DFT results

| formula | symmetry | system | functional | remark | result | observed |
|---|---|---|---|---|---|---|
| Sc2Au3Cu | No. 99 | - | optB88-vdW | - | electronic density of states near the Fermi level (within about 0.4 eV) 0.362 states/eV per atom | - |
| SrCuH4 | No. 140 | - | DFT (r2SCAN) | - | electronic density of states near the Fermi level (within about 0.4 eV) 0.321 states/eV per atom | - |
| YSc5N4 | No. 12 | - | DFT-PBEsol | - | electronic density of states near the Fermi level (within about 0.4 eV) 0.364 states/eV per atom; polycrystalline shear modulus in the Voigt-Reuss-Hill approximation 76.01 GPa; E_VRH 189.2 GPa; highest zone-center phonon frequency of the computed cell 562.0 cm^-1; ΔE_mix vs. P-3m1 Sc3N2 and P-3m1 Y3N2 33.70 meV per atom; ν_H 0.244 | - |
| theta-MnN | I4/mmm | - | DFT (r2SCAN) | - | electronic density of states near the Fermi level (within about 0.4 eV) 0.300 states/eV per atom; largest atomic spin magnetic moment 3.448 Bohr magnetons | MnN (theta-MnN, tetragonally distorted NaCl type, I4/mmm): ordered moment = 3.3 μB (for Mn, 300 K, neutron powder diffraction) |
| V2TeSe3 | No. 164 | - | rVV10 | - | electronic density of states near the Fermi level (within about 0.4 eV) 0.714 states/eV per atom; degree of spin polarisation around E_F 25.48 %; polycrystalline shear modulus in the Voigt-Reuss-Hill approximation 21.70 GPa; E_VRH 54.34 GPa; elastic stiffness constant C11 97.15 GPa; elastic stiffness constant C12 20.10 GPa | - |
| MnCo2Al3 | No. 65 | - | HISS | not the ground state | electronic density of states near the Fermi level (within about 0.4 eV) 0.267 states/eV per atom; largest atomic spin magnetic moment 3.830 Bohr magnetons | - |
| Mg2OsRuO8 | No. 3 | - | DFT (r2SCAN) | - | electronic density of states near the Fermi level (within about 0.4 eV) 0.305 states/eV per atom; degree of spin polarisation around E_F -27.21 %; highest zone-center phonon frequency of the computed cell 844.8 cm^-1; largest atomic spin magnetic moment 1.419 Bohr magnetons; ΔE_mix vs. P2/c MgRuO4 and P2/c MgOsO4 -59.65 meV per atom | - |
| MnPb2 | No. 140 | - | DFT (r2SCAN) | not the ground state | electronic density of states near the Fermi level (within about 0.4 eV) 0.585 states/eV per atom; degree of spin polarisation around E_F -33.31 %; highest zone-center phonon frequency of the computed cell 171.3 cm^-1; largest atomic spin magnetic moment 4.220 Bohr magnetons | - |
| Hf3ScTi4As4 | No. 107 | on the lattice of Hf3ScTi4P4 | hybrid DFT (HSE06) | - | electronic density of states near the Fermi level (within about 0.4 eV) 0.394 states/eV per atom | - |
| NiPtAs4 | No. 14 | - | DFT (r2SCAN) | - | electronic density of states near the Fermi level (within about 0.4 eV) 0.171 states/eV per atom; ΔE_mix vs. Pa-3 PtAs2 and Pa-3 NiAs2 14.59 meV per atom | - |
| Ti3Sn | Cmcm | - | hybrid DFT (HSE06) | - | electronic density of states near the Fermi level (within about 0.4 eV) 0.669 states/eV per atom | - |
| TaNbB4 | No. 47 | 1 + 1 superlattice | sX-LDA | - | electronic density of states near the Fermi level (within about 0.4 eV) 0.289 states/eV per atom | - |
| InGa5PBi5 | No. 25 | - | hybrid DFT (HSE06) | - | electronic density of states near the Fermi level (within about 0.4 eV) 0.063 states/eV per atom | - |
| YZr2Rh2Pt | I4/mmm | - | DFT (r2SCAN) | - | electronic density of states near the Fermi level (within about 0.4 eV) 0.699 states/eV per atom; highest zone-center phonon frequency of the computed cell 202.9 cm^-1 | - |
| Pd3Pt5In4 | No. 2 | - | SCAN+rVV10 | - | electronic density of states near the Fermi level (within about 0.4 eV) 0.349 states/eV per atom | - |
| TiNb3V2Bi2 | No. 107 | - | hybrid DFT (HSE06) | - | electronic density of states near the Fermi level (within about 0.4 eV) 0.495 states/eV per atom; highest zone-center phonon frequency of the computed cell 267.4 cm^-1; ΔE_mix vs. P4/mmm Ti2VBi and P4/mmm Nb2VBi -8.906 meV per atom | - |
| Hf4Si3Ge | No. 6 | - | DFT (r2SCAN) | - | electronic density of states near the Fermi level (within about 0.4 eV) 0.249 states/eV per atom; highest zone-center phonon frequency of the computed cell 406.7 cm^-1; ΔE_mix vs. Pnma HfGe and Pnma HfSi 4.942 meV per atom | - |
| TiWGe2Si2 | F222 | - | TPSS | - | electronic density of states near the Fermi level (within about 0.4 eV) 0.350 states/eV per atom | - |
| Cd2Cu5O7 | R3m | - | DFT (LDA) | - | electronic density of states near the Fermi level (within about 0.4 eV) 0.874 states/eV per atom | - |
| Ba2Ca8ZnCd | No. 139 | - | hybrid DFT (HSE06) | - | electronic density of states near the Fermi level (within about 0.4 eV) 0.897 states/eV per atom; highest zone-center phonon frequency of the computed cell 169.8 cm^-1; ΔE_mix vs. P4/mmm BaCa4Zn and P4/mmm BaCa4Cd 2.015 meV per atom | - |
| WTiSe3Te | P3m1 | - | HSE06+D3(BJ) | - | electronic density of states near the Fermi level (within about 0.4 eV) 0.250 states/eV per atom | - |
| Mg5CdPt4Au2 | No. 139 | at 5 GPa | DFT (r2SCAN) | - | electronic density of states near the Fermi level (within about 0.4 eV) 0.230 states/eV per atom | - |
| HfSnSe4 | P-1 | - | rVV10 | - | electronic density of states near the Fermi level (within about 0.4 eV) 0.364 states/eV per atom; highest zone-center phonon frequency of the computed cell 210.3 cm^-1 | - |
| ZrPtSe2Te2 | No. 12 | - | HSE12 | - | electronic density of states near the Fermi level (within about 0.4 eV) 0.132 states/eV per atom | - |
| Ti6HfNb2In3 | Cmmm | - | r2SCAN+D3(BJ) | - | electronic density of states near the Fermi level (within about 0.4 eV) 1.076 states/eV per atom; ΔE_mix vs. P4/mmm Ti2NbIn and P4/mmm Ti2HfIn 9.08 meV per atom | - |
| YMgB4 | P6/mmm | 1 + 1 superlattice | DFT (LDA) | - | electronic density of states near the Fermi level (within about 0.4 eV) 0.293 states/eV per atom; directionally averaged bare plasma frequency 4.233 eV; Drude plasma frequency for light polarized in the basal plane 4.398 eV; unscreened plasma frequency along c 3.881 eV; orientation-averaged ρλ product 13.83 10⁻¹⁶ Ω m²; ρλ figure of merit for basal-plane transport 13.80 10⁻¹⁶ Ω m² | - |
| In5Al2As4Bi3 | No. 160 | - | vdW-DF2 | - | electronic density of states near the Fermi level (within about 0.4 eV) 0.101 states/eV per atom | - |
| In2Al4N3As3 | No. 156 | - | r2SCAN+rVV10+SOC | - | electronic density of states near the Fermi level (within about 0.4 eV) 0.071 states/eV per atom | - |
| Nb4Pt | No. 69 | - | rev-vdW-DF2 | - | electronic density of states near the Fermi level (within about 0.4 eV) 1.012 states/eV per atom | - |
| SrZnNiSi2N | F222 | - | HISS | - | electronic density of states near the Fermi level (within about 0.4 eV) 0.248 states/eV per atom; highest zone-center phonon frequency of the computed cell 1011 cm^-1; ΔE_mix vs. I4/mmm SrNi2Si2N and I4/mmm SrZn2Si2N 35.34 meV per atom | - |
| TiC | No. 71 | on the lattice of TiB | DFT (LDA) | - | electronic density of states near the Fermi level (within about 0.4 eV) 0.174 states/eV per atom | - |
| RuPd3Al4 | No. 229 | - | LAK | - | electronic density of states near the Fermi level (within about 0.4 eV) 0.386 states/eV per atom | - |